formula & space group & system & observed & method & remark & E_vac − E_CBM [eV] \\
\hline
epsilon-InSe & - & 2D form, thickness 1 layer & InSe (layered, R3m): electron affinity = 4.45 eV (few layers) & HSE06@PBE & - & 4.1 \\
ordered Cd0.25Zn0.75S & - & (11-20)-cut slab, film thickness ~8 Å, plane indexed on the ordered lattice, Se replacing the outermost S atoms & - & r²SCAN & - & 3.7 \\
rhombohedral copper indium oxide CuInO2 (11-20) surface & R3m & 7.0 Å thick layer & - & GGA-PBEsol & - & 4.6 \\
CuPt-ordered GaP0.5As0.5 (11-20) surface & R3m & 6.0 Å thick layer & - & GGA-PBE & - & 4.8 \\
orthorhombic strontium calcium silicide SrCaSi (001) surface & Pnma & 13.5 Å thick layer & - & GGA-PBE & - & 1.0 \\
GeSi3 & R3m & (11-20) surface, 7.8 Å film, hydrogen-capped & - & BLYP & - & 3.1 \\
trigonal calcium magnesium antimonide CaMg2Sb2 (0001) surface & P-3m1 & 22.7 Å thick layer & - & GGA-PBE & - & 2.8 \\
monoclinic SiC (010) surface & Cm & 5.8 Å thick layer & SiC (4H, P63mc): electron affinity = 3.2 eV & GGA-PBEsol & - & 4.7 \\
monoclinic indium aluminum gallium arsenide In3AlGaAs5 (010) surface & Cm & 6.3 Å thick layer & - & GGA-PBE & - & 4.6 \\
hexagonal H4NF (10-10) surface & - & 7.5 Å thick layer & - & r²SCAN & - & 0.7 \\
monoclinic Au4O3S3 (100) surface & C2 & 17.1 Å thick layer & - & LDA & - & 5.8 \\
GeSc2Se2Te2 & Imm2 & (010) surface, 14.2 Å film & - & GGA-PBEsol & - & 4.3 \\
monoclinic indium gallium aluminum nitride InGaAlN3 (010) surface & Cm & 6.5 Å thick layer & - & GGA-PBEsol & - & 4.3 \\
zinc-blende AlAs & F-43m & (110) surface, 12.2 Å film & AlAs (F-43m): electron affinity = 3.5 eV (approximate value) & rSCAN & - & 4.3 \\
hexagonal BP & P6_3/mmc & 2D form, thickness of 2 layers & - & rev-vdW-DF2 & - & 4.9 \\
rhombohedral ordered Mg0.5Zn0.5O (11-20) surface & R-3m & 7.6 Å thick layer & - & PBE0@PBE & - & 3.2 \\
Sn2ZnO3 & C2/m & (100) surface, 8.9 Å film & - & LDA & - & 3.3 \\
rhombohedral WSSe & R3m & 2D form, thickness of 3 layers & - & LDA & doubtful & 3.6 \\
tetragonal TlCsClBr (110) surface & P4mm & 6.9 Å thick layer & - & GGA-PBE & - & 1.6 \\
orthorhombic ordered In0.8Ga0.2As (100) surface & Imm2 & 8.6 Å thick layer & - & r²SCAN & - & 3.9 \\
cubic Hg (001) surface & Im-3m & 3.8 Å thick layer & - & r2SCAN+D3(BJ) & - & 3.3 \\
orthorhombic TiGeO4 (010) surface & Cmmm & 13.0 Å thick layer & - & GGA-PBE & - & 6.3 \\
trigonal Hf3Se5S & P31m & 2D form, thickness 1 layer & - & rev-vdW-DF2 & - & 5.1 \\
monoclinic cadmium mercury zinc selenide CdHg2Zn3Se6 (010) surface & Cm & 6.3 Å thick layer & - & PBEsol+D3 & - & 4.4 \\
trigonal ordered Mg0.25Zn0.75O (11-20) surface & P3m1 & 6.6 Å thick layer & - & r2SCAN+rVV10 & - & 3.8 \\
AgCoO2 & R-3m & (11-20) surface, 5.7 Å film & - & r²SCAN & - & 4.3 \\
strontium hydride SrH2 & - & (001)-cut slab, thickness: approx. 14 Å & - & GGA-PBEsol & - & 1.3 \\
hexagonal WO3 & P6/mmm & (11-20) surface, 8.6 Å film & WO3 (P21/c): electron affinity = 6.4 eV & BLYP & - & 6.0 \\
hexagonal ordered Mg0.5Zn0.5Se (10-10) surface & P6_3mc & 7.2 Å thick layer & - & LDA & - & 4.1 \\
monoclinic ordered SnS1.5Se0.5 & P2_1/m & 2D form, thickness of 2 layers & - & HSE06@PBE & - & 4.9 \\
tetragonal HfSrO3 (100) surface & - & 11.4 Å thick layer & - & vdW-DF-C09 & - & 1.9 \\
Janus SnSSe & P3m1 & sheet, 1 layer & - & PBE+D3(BJ) & doubtful & 5.1 \\